When trigonal Se$_2$Si (P3$_1$21, No. 152) is calculated with GW (G₀W₀@PBEsol), the calculated smallest direct gap is 2.435 eV.

We ran PET-MAD-S 1.6 (machine-learned potential) on tetragonal Al$_6$TaTi (P4/mmm, No. 123) (+1% (001) biaxial strain, out-of-plane dimension fixed) and found that its energy relative to the unstrained cell is 2.863 meV/atom and its mean in-plane stress, positive in tension is 2.866 GPa.

When tetragonal O$_6$Pb$_2$TiZr (P4/mmm, No. 123) is calculated with DFT (LDA) (remark: doubtful), the electron effective mass is 0.71 m_e.

We ran HSEsol on Ti2CaBaO6 (P4mm) (-1.5% biaxial strain in the (001) plane) and found that its calculated band gap is 3.19 eV.

We ran DFT (PBEsol) on cubic CTi (uniaxial strain ∥ [001]: +2%) and found that its volume is 10.1 Å³/atom. In experiments on unstrained CTi (Fm-3m), the volume is 10.13 Å³/atom (diffraction).

When orthorhombic NiPt$_5$Si$_3$ (Amm2, No. 38) is calculated with MACE-MPA-0 (machine-learned potential), the formation energy is -0.59 eV/atom.

We ran DFT (PBEsol) on TlTaS3 (Pnma) and found that its calculated smallest direct gap is 0.497 eV. Experiment gives it an optical gap of 0.78 eV (at an unstated temperature).

We ran PBE+U on BaHoCo4O7 (Cmc21) and found that its volume is 14.0 Å³/atom.

When WSe3 (P4/nmm) is calculated with revTPSS (remark: doubtful: it includes the strain energy of another functional's geometry), the formation energy is 0.23 eV/atom.

We ran PBE+D3(BJ) on orthorhombic Mo$_3$S$_8$W (Imm2, No. 44) and found that its longest distance from Mo to its first shell of neighbours is 2.407 Å.

When rhombohedral AgCu$_3$Ni$_2$Sn$_2$ (R3m, No. 160) (under an applied pressure of 10 GPa) is calculated with MS2, the volume is 13.2 Å³/atom.

When RuCoNiSi6 (I4mm) is calculated with PET-OMat-S (machine-learned potential), the shear modulus (Hill average) is 45.46 GPa, the Young's modulus (Hill average) is 123.8 GPa, the elastic constant C11 is 196.0 GPa, the elastic constant C12 is 105.4 GPa, the elastic constant C13 is 138.0 GPa and the elastic constant C33 is 198.9 GPa.

When monoclinic As$_3$Ga$_3$PSb (Pm, No. 6) is calculated with GFN1-xTB (tight binding) (remark: without LO-TO splitting), the highest zone-center phonon is 334 cm-1.

When InAlP2 (P-4m2) (+1% biaxial strain in the (001) plane) is calculated with DFT (PBEsol) (remark: without LO-TO splitting), the highest zone-center phonon is 414 cm-1.

We ran GFN1-xTB (tight binding) on orthorhombic C (Fmmm, No. 69) (uniaxial strain ∥ [100]: -1%) (remark: without LO-TO splitting) and found that its highest zone-center phonon is 1524 cm-1. In experiments on C (Fmmm), the highest zone-centre phonon is 1584 cm⁻¹ (nanostructure, Raman).

When Au4AgIn2Sn (Pmm2) is calculated with DFT (r2SCAN), the density of states within about 0.2 eV of the Fermi level is 0.319 states/eV per atom.

When rock-salt HfN (under biaxial strain of +2.25% in the (001) plane) is calculated with DFT (PBE), the density of states within about 0.2 eV of the Fermi level is 0.324 states/eV per atom, the mean Fermi velocity is 10.18 10⁵ m/s, the energy relative to the unstrained cell is 22.06 meV/atom and the mean in-plane stress, positive in tension is 12.44 GPa.

When orthorhombic AlHf$_3$N (Cmcm, No. 63) (under biaxial strain of +0.75% in the (001) plane) is calculated with DFT (PBE), the volume is 17.0 Å³/atom.

When tetragonal Au$_5$Ta$_6$V$_4$ (P4$_2$/mnm, No. 136) is calculated with DFT (PBE), the lattice constant a is 9.962 Å and the lattice constant c is 5.075 Å.

When a sheet of GeS (under an in-plane biaxial strain of +0.75%) is calculated with RPBE, the ionization potential is 5.06 eV.

When trigonal Cd$_2$SSe (P3m1, No. 156) (uniaxial strain ∥ [0001]: -1.5%) is calculated with Stillinger-Weber (force field), the volume is 26.0 Å³/atom.

When cubic K$_3$N$_{12}$W$_4$ (Im$\bar{3}$m, No. 229) (under an applied pressure of 8 GPa) is calculated with DFT (LDA), the calculated band gap is 0.00 eV.

We ran PBEsol+U on orthorhombic O$_2$Ti (Pnma, No. 62) (+1.5% [100]/[010] shear strain) and found that its mean electronic relative permittivity is 4.075 and its long-wavelength refractive index (mean over directions) is 2.019. When unstrained O2Ti (anatase, I41/amd) is measured, the refractive index is 2.5. When unstrained O2Ti (rutile, P42/mnm) is measured, the electronic permittivity is 7.37 (weighted mean over directions).

We ran SevenNet-l3i5 (machine-learned potential) on rhombohedral Al$_2$CTe (R3m, No. 160) and found that its lowest optical phonon at the zone centre (negative if imaginary) is 97.31 cm⁻¹.

We ran MACE-MPA-0 (machine-learned potential) on tetragonal BaBiClMg (P4/nmm, No. 129) and found that its lowest optical phonon at the zone centre (negative if imaginary) is -25.59 cm⁻¹.

We ran Tersoff (force field) on Ge3Si (P3m1) (-1% uniaxial strain along [0001]) (remark: without LO-TO splitting) and found that its highest zone-center phonon is 434 cm-1.

When rhombohedral N$_8$Pb$_3$Si$_3$ (R3, No. 146) is calculated with DFT (PBEsol), the volume is 12.8 Å³/atom.

We ran r²SCAN+rVV10 on hexagonal ClInTe (P6$_3$mc, No. 186) and found that its volume is 30.8 Å³/atom.

When SnSi3O8 (Fmm2) (at 2 GPa) is calculated with DFT (PBE), the longest distance from O to its first shell of neighbours is 1.637 Å and the change in volume is -2.102 %.

We ran DFT (PBEsol) on cubic Ba$_2$O$_6$SnTi (Fm$\bar{3}$m, No. 225) and found that its volume is 13.3 Å³/atom.

We ran SevenNet-0 (machine-learned potential) on monoclinic AlCu$_3$In$_2$O$_6$ (C2/m, No. 12) and found that its formation energy is -1.44 eV/atom.

When tetragonal Cl$_2$FLi$_3$ (I4/mmm, No. 139) is calculated with DFT (PBEsol), the lowest optical phonon at the zone centre (negative if imaginary) is -223.5 cm⁻¹, the mean electronic relative permittivity is 2.735 and the long-wavelength refractive index (mean over directions) is 1.654.